Computed values

[non-SCC DFTB (tight binding)] wurtzite boron nitride, -1.5% [11-20] uniaxial strain: E_strain = 3.176 meV atom⁻¹, uniaxial stress (tension positive) = -10.93 GPa
[PW91] ZrO₂ (zirconium dioxide) (space group P4₂/nmc, no. 137), +2% [001] uniaxial strain (remark: without LO-TO splitting): ω_max(Γ) = 623 cm^-1 [experimental value: unstrained ZrO2 (tetragonal, P42/nmc): highest zone-centre phonon = 648 cm⁻¹ (powder, Raman spectroscopy)]
[DFT (PBE)] ordered Mg₀.₅Hg₀.₅O (space group P3m1, no. 156): Voigt–Reuss–Hill shear modulus = 22.76 GPa, Young's modulus (Voigt–Reuss–Hill average) = 62.99 GPa, C11 = 112.0 GPa, C12 = 66.01 GPa, C13 = 72.35 GPa, C33 = 198.9 GPa
[DFT (PBE)] rock-salt CaS (space group Fm-3m), +0.75% biaxial strain in the (001) plane: wavenumber of the lowest-lying optical phonon at the Brillouin zone centre (negative if imaginary) = 203.4 cm^-1, mean clamped-ion dielectric constant = 4.998, isotropically averaged refractive index n(λ → ∞) = 2.236, optical birefringence (extraordinary minus ordinary) = 0.007